Computed values

crystal; space group; theory; volume per atom [Å³/atom]; experimental value
AlCo5Y12; Immm, no. 71; r2SCAN meta-GGA; 25; -
Zr9Be8PbSi8Bi; P3m1, no. 156; GGA-PBEsol; 16; -
SnAuCa4K2Sb2; I4/mmm, no. 139; r²SCAN+rVV10; 33; -
wurtz-stannite CdAg2SiS4; -; r²SCAN+rVV10; 22; -
corundum-type V2O3; R-3c; r2SCAN meta-GGA; 10; volume 9.88 Å³/atom (diffraction)
Y2LaO4; R-3m, no. 166; r2SCAN meta-GGA; 15; -
ThPt3; P63/mmc; r2SCAN meta-GGA; 19; -
KTa2MoSi6N12; P-62m; r2SCAN meta-GGA; 12; -
TiHfCa2O6; P21/m, no. 11; r2SCAN meta-GGA; 12; -
TlAu6Cu18Te; Pmmm, no. 47; r2SCAN meta-GGA; 15; -
ZrSc2Ag2O6; C2/m, no. 12; r2SCAN meta-GGA; 15; -
monoclinic Bi2Rh; -; r2SCAN meta-GGA; 25; volume 24.14 Å³/atom (diffraction)
Pt18Co6BP3; Pmmm, no. 47; r2SCAN meta-GGA; 14; -
SrY4Si3O13; P21/m; r2SCAN meta-GGA; 13; -
BiKTeS; F-43m, no. 216; r²SCAN+rVV10; 31; -
Ga3Zr5; P63/mcm, no. 193; r2SCAN meta-GGA; 20; -